Relaxed structures from a DFT study of Co on Hf's site in HfS2 (P-3m1)

They can include metastable forms and reference structures, such as a clean host or a free molecule. Learned potentials proposed many of the starting structures, and made any amorphous part.

A periodic cell (CoHf17S36, charge -1), relaxed in DD-RSH-CAM:
54
Lattice="10.8913 0 0 5.4457 9.4321 0 0 0 11.7602" pbc="T T T"
Co 0.005 0 0
Hf 1.787 3.095 0.001
Hf 9.111 3.097 0.001
Hf 7.237 6.335 -0.001
Hf 9.02 9.427 0.002
Hf 10.898 6.293 0.063
S 10.895 1.949 1.357
S 3.649 2.104 1.42
S 7.249 2.106 1.42
S 5.451 5.223 1.423
S 9.063 5.23 1.443
S 12.728 5.23 1.443
S 10.896 8.408 1.446
S 7.136 8.456 1.356
S 14.655 8.457 1.357
S 1.816 1.05 4.444
S 9.077 1.049 4.441
S 5.449 1.054 4.448
S 3.634 4.191 4.446
S 7.259 4.188 4.447
S 10.893 4.187 4.437
S 5.446 7.337 4.442
S 9.074 7.339 4.441
S 12.713 7.338 4.436
Hf 3.63 0.003 5.881
Hf 7.266 0 5.879
Hf 10.891 0.001 5.88
Hf 1.815 3.143 5.881
Hf 5.445 3.146 5.891
Hf 9.079 3.141 5.88
Hf 3.633 6.29 5.88
Hf 7.258 6.288 5.88
Hf 10.896 6.286 5.869
S 3.628 2.096 7.325
S 7.265 2.094 7.322
S 10.894 2.096 7.318
S 5.445 5.244 7.324
S 9.081 5.242 7.311
S 12.707 5.242 7.314
S 7.262 8.384 7.315
S 10.893 8.38 7.311
S 14.523 8.383 7.317
S 5.45 1.027 10.317
S 3.615 4.204 10.315
S 7.283 4.202 10.317
S 10.896 4.212 10.339
S 9.094 7.327 10.338
S 12.698 7.327 10.34
S 1.692 0.974 10.404
S 9.21 0.976 10.404
S 5.452 7.484 10.404
Hf 5.446 3.143 11.697
Hf 7.327 0.003 11.759
Hf 3.67 6.336 11.759

A periodic cell (CoHf17S36, charge -1, net moment 2 μB), relaxed in DD-RSH-CAM with forces of up to 0.11 eV/Å left:
54
Lattice="10.8913 0 0 5.4457 9.4321 0 0 0 11.7602" pbc="T T T"
Co 0.004 0 -0.001
Hf 9.102 3.132 0.04
Hf 10.915 6.301 0.035
Hf 12.658 3.129 0.091
Hf 9.042 9.408 0.055
S 7.248 2.095 1.43
S 5.443 5.228 1.406
S 9.072 5.265 1.442
S 12.748 5.287 1.444
S 7.246 8.373 1.416
S 10.931 8.392 1.447
S 14.569 8.407 1.351
S 3.643 2.097 1.459
S 10.881 2.107 1.463
S 9.078 1.048 4.443
S 1.815 1.05 4.447
S 5.448 1.05 4.448
S 3.633 4.192 4.446
S 7.261 4.19 4.448
S 10.894 4.19 4.443
S 5.446 7.337 4.444
S 9.077 7.337 4.445
S 12.713 7.339 4.439
Hf 0 0.001 5.88
Hf 3.63 0.003 5.88
Hf 7.266 0.001 5.88
Hf 1.816 3.145 5.881
Hf 5.445 3.145 5.886
Hf 9.08 3.141 5.879
Hf 3.633 6.288 5.879
Hf 7.259 6.289 5.88
Hf 10.897 6.287 5.874
S 3.629 2.095 7.322
S 7.263 2.095 7.318
S 10.894 2.096 7.316
S 5.445 5.241 7.318
S 9.079 5.241 7.311
S 12.709 5.241 7.315
S 7.262 8.385 7.314
S 10.894 8.383 7.31
S 14.524 8.382 7.314
S 5.414 1.041 10.311
S 9.099 1.06 10.343
S 3.6 4.144 10.319
S 7.273 4.168 10.317
S 5.463 7.327 10.296
S 9.099 7.337 10.333
S 12.702 7.337 10.301
S 1.775 1.027 10.408
S 10.9 4.203 10.354
Hf 7.303 0.027 11.705
Hf 5.434 3.128 11.726
Hf 3.687 6.304 11.669
Hf 7.241 6.3 11.72
